Simulation summary

| Compound | Symmetry | experiment | Method | Result |
|---|---|---|---|---|
| Ba2YCu4O8 | Cmmm | a = 3.871, b = 27.231, c = 3.84 Å (295 K, diffraction, on the paper's own axes) | HSE06 | lattice constant a 3.851 Å; lattice constant b 27.531 Å; lattice constant c 3.859 Å |
| Fe3Al2Si3O12 | Ia-3d | a = 11.526 Å (almandine) | HSE06 | lattice constant a 11.528 Å |
| hambergite (Be2(BO3)(OH)) | - | a = 4.436, b = 9.654, c = 12.347 Å (diffraction, on the paper's own axes) | revPBE+D3 | lattice constant a 4.451 Å; lattice constant b 9.715 Å; lattice constant c 12.074 Å |
| 2H-WSe2 | P63/mmc | a = 3.286 Å (synchrotron powder XRD) | LDA | lattice constant a 3.250 Å; lattice constant c 12.818 Å |
| GdB6 | Pm-3m | a = 4.13 Å (CaB6 type (D21)) | B3LYP | lattice constant a 4.111 Å |
| rock-salt NbN | - | a = 4.392 Å (fcc, stoichiometric) | PBE | lattice constant a 4.421 Å |
| double perovskite Ca2InNbO6 | - | - | BLYP | lattice constant a 5.609 Å; lattice constant b 5.817 Å; lattice constant c 9.845 Å; cell angle β 124.88 degrees |
| Th2S3 | Pnma | a = 10.99, b = 3.96, c = 10.85 Å (diffraction, on the paper's own axes) | BEEF-vdW | lattice constant a 10.918 Å; lattice constant b 3.942 Å; lattice constant c 10.988 Å |
| AgBiP2S6 | P-1 | a = 6.383, b = 7.144, c = 9.537 Å (single crystal, 298 K, single-crystal X-ray diffraction, on the paper's own axes) | r2SCAN+D3 | lattice constant a 6.396 Å; lattice constant b 7.152 Å; lattice constant c 9.583 Å; cell angle α 92.28 degrees; cell angle β 91.16 degrees; cell angle γ 94.98 degrees |
| Heusler Ru2HfSn | - | - | LDA | lattice constant a 6.324 Å |
| goslarite (ZnSO4·7H2O) | - | - | LDA | lattice constant a 6.503 Å; lattice constant b 11.591 Å; lattice constant c 11.628 Å |
| Tl3PS4 | Pnma | a = 8.733, b = 10.849, c = 8.959 Å (diffraction, on the paper's own axes) | optB86b-vdW | lattice constant a 8.790 Å; lattice constant b 10.784 Å; lattice constant c 9.025 Å |
| Nb3Ir | Pm-3n | a = 5.131 Å (A15, 298 K) | B3LYP | lattice constant a 5.190 Å |
| Ce6Si4S17 | P-1 | - | PBEsol | lattice constant a 8.812 Å; lattice constant b 9.901 Å; lattice constant c 14.152 Å; cell angle α 81.99 degrees; cell angle β 86.83 degrees; cell angle γ 89.57 degrees |
| spinel ZnCr2S4 | Fd-3m | a = 9.997 Å (spinel) | vdW-DF3-opt2 | lattice constant a 9.932 Å |
| cotunnite-type CaH2 | - | a = 5.97, b = 3.602, c = 6.834 Å (150 K, diffraction, on the paper's own axes) | RPBE | lattice constant a 5.997 Å; lattice constant b 3.626 Å; lattice constant c 6.855 Å |
| ErAu | Pm-3m | a = 3.535 Å (diffraction) | rVV10 | lattice constant a 3.590 Å |
| beryllonite (NaBePO4) | P21/c | - | LDA | lattice constant a 8.019 Å; lattice constant b 7.683 Å; lattice constant c 16.122 Å; cell angle β 119.77 degrees |
| UO2 | Fm-3m | a = 5.468 Å (fluorite) | PBEsol | lattice constant a 5.352 Å |
| ScAg2 | I4/mmm | a = 3.519, c = 8.992 Å (MoSi2 type) | revPBE+D3 | lattice constant a 3.479 Å; lattice constant c 8.798 Å |
| chalcopyrite CuAlS2 | I-42d | a = 5.323 Å | rev-vdW-DF2 | lattice constant a 5.311 Å; lattice constant c 10.514 Å |
| celestine (SrSO4) | Pnma | a = 8.371, b = 5.355, c = 6.87 Å (diffraction, on the paper's own axes) | LDA | lattice constant a 8.204 Å; lattice constant b 5.233 Å; lattice constant c 6.747 Å |
| K2O2 | Cmce | a = 6.736, b = 7.001, c = 6.479 Å (diffraction, on the paper's own axes) | r2SCAN | lattice constant a 6.692 Å; lattice constant b 6.956 Å; lattice constant c 6.451 Å |
| Cr3B4 | Immm | a = 2.952, b = 2.986, c = 13.02 Å (diffraction, on the paper's own axes) | r2SCAN0 | lattice constant a 2.945 Å; lattice constant b 3.165 Å; lattice constant c 13.049 Å |